Computed values

With HSE06, we obtain for a sheet of WMoO6 (-1.5% biaxial strain in its plane) a calculated bandgap energy of 1.1 eV.
With mBJ, we obtain for orthorhombic Ba$_2$O$_9$SrTi$_3$ (Amm2, #38) (ε$_{biax}$ = -1.5% in the (001) plane) a calculated bandgap energy of 3.0 eV.
With WC, we obtain for a sheet of Sb2SeTe2 (+0.8% biaxial strain in its plane) a calculated bandgap energy of 0.7 eV.
With GGA-PBE, we obtain for trigonal Al$_3$As$_2$P (P3m1, #156) a calculated bandgap energy of 1.4 eV.
Calculations on trigonal AlGaN$_3$Y (P3m1, #156) with LDA (VWN) yield a calculated bandgap energy of 1.0 eV.
Calculations on tetragonal Al$_2$GaInN$_4$ (I-42m, #121) (+4.5% shear, axes [100] and [001]) with PBE+D3(BJ) yield a calculated bandgap energy of 1.8 eV.
With rSCAN, we obtain for tetragonal Lu$_2$CH$_2$ (I-4m2, #119) a calculated bandgap energy of 0.6 eV.
Calculations on a free-standing 2D crystal of NbS$_4$W with GGA-PBE yield a calculated bandgap energy of 0.0 eV.
Calculations on orthorhombic GeIn$_2$S$_2$Te$_2$ (Imm2, #44) with r²SCAN yield a calculated bandgap energy of 0.0 eV.
With r²SCAN, we obtain for SiO2 (Ima2) a calculated bandgap energy of 6.4 eV. Measurements on SiO2 (phase not stated) find a band gap of 9.2 eV.
With PBE+D3, we obtain for trigonal AuLi$_2$Mg$_3$ (P-3m1, #164) a calculated bandgap energy of 0.0 eV.
Calculations on orthorhombic O$_5$Ta$_2$ (Pmmn, #59) (ε$_{biax}$ = -1.5% in the (001) plane) with GGA-PBE yield a calculated bandgap energy of 2.6 eV. As measured, unstrained O5Ta2 (phase not stated) has a band gap of 3.9 eV.
Calculations on cubic AuRb (Pm-3m, #221) with r²SCAN yield a calculated bandgap energy of 0.5 eV.
Calculations on monoclinic AsSbSe$_2$Te (P2/m, #10) with LDA (VWN) yield a calculated bandgap energy of 0.0 eV.
Calculations on L12 ScIr3 (Pm-3m) with LDA yield a calculated bandgap energy of 0.0 eV.
With GGA-PBE, we obtain for rhombohedral GeRu$_4$Si$_3$ (R3, #146) ([0001] axis strained uniaxially by +3%) (remark: doubtful: the gap is so narrow that the bands may be crossed or inverted) a calculated bandgap energy of 0.1 eV.
Calculations on tetragonal AlCdZn (P4mm, #99) ([110] axis strained uniaxially by -2%) with LDA yield a calculated bandgap energy of 0.0 eV.
Calculations on cubic P$_4$Pb$_3$TaZn (P-43m, #215) (at 8 gigapascals) with r²SCAN yield a calculated bandgap energy of 0.0 eV.
With GGA-PBEsol, we obtain for Ta3NbN4 (C2) a calculated bandgap energy of 0.5 eV.
Calculations on GeBi2Sb2S7 (P3m1) with PBE0@PBE yield a calculated bandgap energy of 1.4 eV.
Calculations on monoclinic Al$_2$GeO$_7$Si (Cm, #8) with WC yield a calculated bandgap energy of 3.4 eV.
Calculations on monoclinic CrO$_6$W (P2$_1$, #4) (+1.8% shear, axes [001] and [100]) with GGA-PBEsol yield a calculated bandgap energy of 1.2 eV.
Calculations on cubic Ca$_2$H$_6$Os (Fm-3m, #225) with GGA-PBE yield a calculated bandgap energy of 2.7 eV.
Calculations on MgCuBiBr (P4/mmm) with GGA-PBE yield a calculated bandgap energy of 0.0 eV.
With PBEsol0, we obtain for trigonal HSi$_3$ (P-3m1, #164) (ε$_{biax}$ = -2% in the (0001) plane) a calculated bandgap energy of 2.2 eV.
Calculations on trigonal Mo$_2$SeTe$_3$ (P3m1, #156) (ε$_{biax}$ = -1.2% in the (0001) plane) with GW (G0W0 from PBEsol) yield a calculated bandgap energy of 1.0 eV.
Calculations on Hf2SnSiO8 (I-4m2) (+2% biaxial strain in the (001) plane, other dimensions held) with GGA-PBEsol yield a calculated bandgap energy of 3.3 eV.
Calculations on KBBF (BBe$_2$F$_2$KO$_3$) (R32, #155) (ε$_{biax}$ = -1.5% in the (0001) plane) with LDA yield a calculated bandgap energy of 5.6 eV. Experiment gives unstrained BBe2F2KO3 (R32) an optical gap of 9.7 eV (7 K, lowest).
Calculations on orthorhombic O$_3$SnTi (Amm2, #38) (at 10 gigapascals) with revPBE yield a calculated bandgap energy of 1.0 eV. As measured, O3SnTi (R-3) at ambient pressure has a band gap of 1.82 eV (powder, diffuse reflectance).
Calculations on a free-standing 2D crystal of MoO$_3$ with HSE03 yield a calculated bandgap energy of 2.9 eV.
Calculations on orthorhombic Hf$_2$O$_8$TiZr (Pmm2, #25) with SCAN yield a calculated bandgap energy of 3.1 eV.
With GGA-PBEsol, we obtain for monoclinic Cd$_3$Hg$_3$Mg$_2$O$_8$ (Pm, #6) a calculated bandgap energy of 0.1 eV.